DFT results

* tetragonal ScCoC2 [No. 129]: r2SCAN E_form -0.35 eV per atom
* hexagonal La2Ac3Te3 [No. 193]: r2SCAN+rVV10 cell volume per atom 34.2 Å³ per atom
* AuGa2O4H [R-3m]: r2SCAN cell volume per atom 10.2 Å³ per atom
* orthorhombic SrRh2B2 [No. 70]: r2SCAN cell volume per atom 15.1 Å³ per atom; vs lab value: volume 15.02 Å³/atom (diffraction)
* monoclinic TlBSe2 [No. 12]: PBE E_form -0.23 eV per atom
* Mg2Cu3Si [P63/mmc]: r2SCAN B0 110 GPa
* orthorhombic LaMoF7 [No. 59]: r2SCAN+rVV10 calculated electronic band gap 1.17 eV
* YZr2B5H [R-3m]: r2SCAN net magnetization 0.00 μ_B/atom